DFT-PBE predicts that antifluorite Rb2Te (Fm-3m) has an electron effective mass of 0.30 mₑ.

GLLB-SC gives tetragonal ordered Sn₀.₅Si₀.₅O₂ (I4₁/amd) an electron effective mass of 0.33 mₑ.

When SnO2 (P42/mnm) at ambient pressure is measured, the electron mass is 0.3 m_e (density-of-states). DFT (LDA) gives rutile SnO2 (P42/mnm) (at 4 GPa) an electron effective mass of 0.19 mₑ.

DFT-r2SCAN predicts that wurtzite AlN (P63mc) has an electron effective mass of 0.31 mₑ.

DFT-PBEsol gives cubic MgO (Fm3̄m) (-3.6% biaxial strain in the (111) plane) an electron effective mass of 0.36 mₑ.

DFT-PBE predicts that scheelite-type ZrGeO₄ has an electron effective mass of 0.85 mₑ.

DFT-PBEsol predicts that scheelite-type PbMoO₄ has an electron effective mass of 0.96 mₑ.

mBJ predicts that w-BN (P63mc) (+1.6% biaxial strain in the (11-20) plane, other dimensions held) has an electron effective mass of 0.44 mₑ.

DFT-PBEsol predicts that rhombohedral GeC (R3̄m) (-1.2% uniaxial strain along [0001]) has an electron effective mass of 0.31 mₑ.

When unstrained ZnO (P63mc) is measured, the electron mass is 0.24 mₑ. DFT-PBE predicts that B3 ZnO (+2% biaxial strain in the (001) plane) has an electron effective mass of 0.13 mₑ.

DFT-PBEsol gives rhombohedral KN₃ (R3̄m) an electron effective mass of 1.09 mₑ.

DFT-PBE predicts that cubic Na₄HI₃ (Pm3̄m) (remark: doubtful) has an electron effective mass of 0.44 mₑ.